Q: What does SevenNet-l3i5 (machine-learned potential) give for CsGe3P3 (Pmc21) (remark: doubtful: it relaxed to a cell whose proportions differ from the given one's by over 8%)?
A: The VRH shear modulus G is 6.79 GPa, the E_VRH is 18.17 GPa, the νH is 0.339, the aggregate compressional wave velocity VP is 2.664 km s⁻¹, the isotropic aggregate VS is 1.315 km s⁻¹ and the Debye temperature from elastic constants is 146.8 K.

Q: What does r²SCAN give for Hf2GeSiTe2 (P-4m2) ((001)-plane biaxial strain: +2%) (remark: doubtful: it relaxed to a cell whose proportions differ from the given one's by over 8%)?
A: The calculated VBM–CBM gap is 0.00 eV.

Q: What does PET-MAD-S 1.6 (machine-learned potential) give for W3Mo5N8 (Cm) (+1% biaxial strain in the (001) plane)?
A: The V/N is 10.2 Å³ per atom.

Q: What does LDA give for ordered WSe1.5S0.5 (R3m) (remark: doubtful: it includes the strain energy of another functional's geometry)?
A: The formation enthalpy is -0.71 eV/atom.

Q: What does PBE give for TiWO5 (Pmn21) (+1% biaxial strain in the (010) plane)?
A: The V/N is 13.6 Å³ per atom.

Task: estimate the PBEsol result for V2WCN2 (Pm).
Answer: formation enthalpy -0.69 eV/atom

Task: estimate the PBE result for cadmium scandium oxide (CdSc2O4) (I-4) (at 4 GPa).
Answer: calculated direct band gap 3.341 eV

Q: What does PBE give for CdHgTe2 (P3m1) (+2.4% uniaxial strain along [1-100])?
A: The V/N is 36.9 Å³ per atom.

Task: estimate the rigid-ion Morse (force field) result for MgZnO2 (R3m) (+0.8% biaxial strain in the (0001) plane).
Answer: V/N 12.0 Å³ per atom

Q: What does PBE give for tungsten gallium selenide (W4GaSe8) (F-43m) (remark: doubtful: the average over energy may be far from the value at the Fermi level itself, and can even change the other way)?
A: The density of states N(E) averaged over approximately EF ± 0.4 eV is 0.389 states/eV per atom.

Q: What does PET-OMat-S (machine-learned potential) give for WNb3 intermetallic (P4/mmm)?
A: The VRH shear modulus G is 20.50 GPa, the E_VRH is 59.44 GPa, the c11 is 223.9 GPa, the c12 is 204.4 GPa, the c13 is 162.6 GPa and the c33 is 265.8 GPa.

Q: What does PBE give for rhombohedral antimony (+0.75% [0001] uniaxial strain)?
A: The minimum optical phonon frequency ω_min at the Γ point (imaginary modes negative) is 106.7 1/cm.

Q: What does LDA give for NaYBi6 intermetallic (P4/mmm)?
A: The density of states N(E) averaged over approximately EF ± 0.2 eV is 0.468 states/eV per atom.

Q: What does GFN1-xTB (tight binding) give for Ge2Si (P3m1) ((0001)-plane biaxial strain: +1.5%)?
A: The calculated VBM–CBM gap is 0.30 eV.

Q: What does PBE give for TaW intermetallic (Cmmm)?
A: The V/N is 16.9 Å³ per atom.

Task: estimate the r²SCAN result for tantalum niobium carbide (Ta2NbC3) (P3m1) (in the unit cell of Ta2NbN3).
Answer: mean NN distance 2.043 Å and mean distance between the carbon site and the 4 closest atoms 2.058 Å

Q: What does PBE give for Sb2Ga2PAs3 (R3m)?
A: The density of states N(E) averaged over approximately EF ± 0.2 eV is 0.386 states/eV per atom.

Q: What does r²SCAN give for alpha-cristobalite-like carbon dioxide ((001)-plane biaxial strain: -3.6%)?
A: The electron effective mass is 0.83 m_e.

Task: estimate the PBE+U result for lithium manganese mercury oxide (Li2Mn6HgO12) (P-3).
Answer: magnetic moment per atom 1.01 μB per atom

Q: What does PET-OMAD-S (machine-learned potential) give for zinc-blende silicon carbide?
A: The V/N is 10.3 Å³ per atom.
In experiments on it, the volume is 10.35 Å³/atom (diffraction).

Task: estimate the r²SCAN result for FeNbO2Se2 (P2/m) (without spin polarization) (remark: doubtful).
Answer: density of states N(E) averaged over approximately EF ± 0.4 eV 0.678 states/eV per atom

Task: estimate the AM05 result for rubidium hexafluoroantimonate (R-3) ((10-10)-plane biaxial strain: +2.4%).
Answer: electron effective mass 1.05 m_e

Task: estimate the r²SCAN result for lead zirconium hafnium oxide (Pb2ZrHfO6) (Pmm2) ((001)-plane biaxial strain: -2%).
Answer: lattice parameter a 4.042 Å, cell length b 8.088 Å, c lattice constant 4.338 Å, ρ 9.135 g/cm³, mean NN distance 2.114 Å and shortest Zr nearest-neighbour distance 1.969 Å

Q: What does PET-OMat-S (machine-learned potential) give for ordered Hf0.4Ti0.6N (R-3m) (+1.6% [0001] uniaxial strain)?
A: The strain-induced change in total energy is 2.734 meV per atom and the uniaxial stress (tension positive) is 5.222 GPa.

Task: estimate the r2SCAN+rVV10 result for PbSiCSn (R3m).
Answer: ρ 7.709 g/cm³, mean NN distance 2.233 Å, lattice parameter a 3.179 Å, c lattice constant 27.02 Å and avg. 1NN shell distance (Pb site) 2.817 Å

Q: What does LDA give for lead zirconium indium nitride (Pb3Zr3In2N2) (P-4m2) (remark: doubtful)?
A: The density of states N(E) averaged over approximately EF ± 0.2 eV is 0.383 states/eV per atom.

Q: What does PBEsol give for CoPd2NiAl4 intermetallic (I4mm)?
A: The magnetic moment per atom is 0.06 μB per atom.

Task: estimate the HSE06+D3(BJ) result for an isolated sheet of Al2NCl (both in-plane lattice constants changed by +1.5%).
Answer: calculated direct band gap 3.634 eV

Task: estimate the PET-OMAD-S+D3(BJ) (machine-learned potential) result for Na2LuAgI6 (Fm-3m) (remark: without LO-TO splitting).
Answer: highest Γ-point phonon frequency 150 1/cm

Q: What does PBE give for In2NAs (P3m1) ((0001)-plane biaxial strain: +0.5%)?
A: The V/N is 22.4 Å³ per atom.

Task: estimate the PBE result for thallium chromium telluride (TlCrTe2) (P4/mmm).
Answer: calculated VBM–CBM gap 0.00 eV

Task: estimate the LDA result for CaHfCo5Ni5 intermetallic (Cmm2) (-2.4% [010] uniaxial strain).
Answer: magnetic moment per atom 0.61 μB per atom